## Pb2ZrTiO6 (lead zirconate titanate 50/50) (I4mm, No. 107), F substituting for O (site 2 of 3), dopant: F, 16.7%
LAK results
total magnetic moment per cell: 0.991 Bohr magnetons
maximum spin magnetic moment on a single atom: 0.810 Bohr magnetons

## zinc-blende InP (F-43m)
DFT (PBE) results
volume: 26.3 A^3/atom
measured: volume 25.41 Å³/atom (diffraction)

## Ga3Ta2(100) slab (P4/m, No. 83), 15.8 Å thick film
PET-MAD-S 1.6 (machine-learned potential) results
γ_surf: 1.98 J/m2

## Mo3Sb7 (Im-3m), Cd substituting for Sb (7-fold site), 7.14% Cd
DFT (PBEsol) results
unit-cell edge length a: 9.529 Å
avg. dopant–NN distance (7 neighbors): 3.048 Å
relative variation of the volume per atom: -0.371 %

## HfTiN (Cmmm), (010) surface, 11.3 Å film
DFT (PBEsol) results
work function φ: 3.14 eV

## ZrCl (zirconium(I) chloride), S substituting for Cl in a sheet, dopant: S, 25%
WC results
remark: doubtful
work function φ: 5.38 eV

## NiCo4Fe5 (P4/mmm, No. 123)
WC results
electronic density of states near the Fermi level (within about 0.2 eV): 0.923 states/eV per atom
spin polarization near the Fermi level: -69.26 %
maximum spin magnetic moment on a single atom: 2.797 Bohr magnetons

## A15 vanadium-gallium
BLYP results
maximum spin magnetic moment on a single atom: 0.092 Bohr magnetons

## GeSi3O8 (C2, No. 5), Sb substituting for Si (site 1 of 2), substitution level 1/12
r2SCAN+D3(BJ) results
remark: doubtful: it includes the strain energy of another functional's geometry
ΔE_sub: 6.89 eV

## BiGaNiIr(100) slab (Pmn21, No. 31), 5.9 Å thick film
DFT-LDA results
electronic density of states near the Fermi level (within about 0.2 eV): 0.676 states/eV per atom

## BiCo2Zr2Sb (P-4m2, No. 115)
PET-OMat-S (machine-learned potential) results
volume: 19.5 A^3/atom

## TiSiO4 (titanium orthosilicate) (Cmmm, No. 65), (100) face, 6.3 Å thick film
HSEsol results
electron affinity (EA): 4.26 eV

## Cd2AsPO6, sheet
PET-OMat-S+D3(BJ) (machine-learned potential) results
remark: doubtful: the cell and its end members may not have kept one structure
alloy formation energy referenced to the corresponding CdPO3 and CdAsO3 sheets: 2.913 meV atom⁻¹

## GaScGeSiO7 (P1, No. 1)
SevenNet-l3i5 (machine-learned potential) results
volume: 11.7 A^3/atom

## rh-diindium trioxide
DFT (PBE) results
theoretical largest energy gap near the Fermi level: 1.239 eV
theoretical E_LUMO − E_HOMO: 1.239 eV
measured: optical gap 3.7 eV (corundum (α))

## Ga3NAs2 (P3m1, No. 156), Si substituting for As (site 2 of 2), substitution level 1/8
rSCAN results
electronic density of states near the Fermi level (within about 0.4 eV): 0.121 states/eV per atom

## LiGe2N3 (Cmc21), neutral Li interstitial, 36-atom cell, from the pure elements
SevenNet-l3i5 (machine-learned potential) results
energy of formation: 0.60 eV

## Rh (elemental rhodium), (110) face, 4.0 Å thick film
DFT (PBEsol) results
γ_surf: 2.81 J/m2

## FeCo2Ni (P4/mmm)
DFT (r2SCAN) results
remark: doubtful: it includes the strain energy of another functional's geometry
E_f: -0.06 eV atom⁻¹

## SnIn3Au4 (Pmm2, No. 25), Ag substituting for Au (next to 2 Au, 3 In and 4 Sn), dopant: Ag, 25%
DFT (PBE) results
electronic density of states near the Fermi level (within about 0.4 eV): 0.347 states/eV per atom

## GaIn3N4 (Cm, No. 8), Ge substituting for Ga, biaxially strained by +1.2% in the (001) plane ({10-11} in parent hexagonal indices), 1 out of 4 replaced
DFT-LDA results
remark: doubtful: it includes the strain energy of another functional's geometry
ΔE_sub: 1.07 eV

## NiAs-type manganese monotelluride, neutral N interstitial, 36-atom cell, Mn-rich growth conditions
DFT (PBE) results
energy of formation: 1.95 eV

## InSe (indium(II) selenide) (R3m, No. 160), atomically thin sheet, thickness of 3 layers
HSE06+D3(BJ) results
theoretical bandgap: 1.52 eV
measured: InSe (gamma, layered, R3m): optical gap 1.9 eV (few layers, 2 layers, photoluminescence)

## rhombohedral graphite (C) (R-3m), sheet, 3 layers
r2SCAN+rVV10 results
remark: doubtful
work function φ: 4.33 eV
measured: C (graphene, P63/mmc): work function 4.39 eV (monolayer, threshold X-PEEM)